Calculations on TiTaN2 (titanium tantalum nitride) (P6_3/mmc) with r2SCAN (remark: the magnetic order is undecided) yield a maximum on-site magnetic moment of 0.28 μ_B, a μ_0M_s of 0.13 T, a spin polarization ratio at the Fermi energy (absolute value) of 5 % and an energy by which FM order is favored over the best competing order of 2.5 meV per magnetic atom. Calculations on SrRu2O6 (strontium ruthenium oxide) (P-31m) with r2SCAN yield a maximum on-site magnetic moment of 1.41 μ_B, a μ_0M_s of 0.00 T and an energy by which FM order is favored over the best competing order of -207 meV per magnetic atom. As measured, it has an ordered moment of 1.4 μB (for Ru, roughly). Calculations on CaMgCoH6 (P4/nmm) with r2SCAN yield a maximum on-site magnetic moment of 0.39 μ_B, a μ_0M_s of 0.00 T, a spin polarization ratio at the Fermi energy (absolute value) of 0.00 % and an energy by which FM order is favored over the best competing order of -10 meV per magnetic atom. Calculations on Cr12O19 (chromium oxide) (R-3) with r2SCAN+U yield a maximum on-site magnetic moment of 2.41 μ_B, a μ_0M_s of 0.00 T and an energy by which FM order is favored over the best competing order of -41.5 meV per magnetic atom.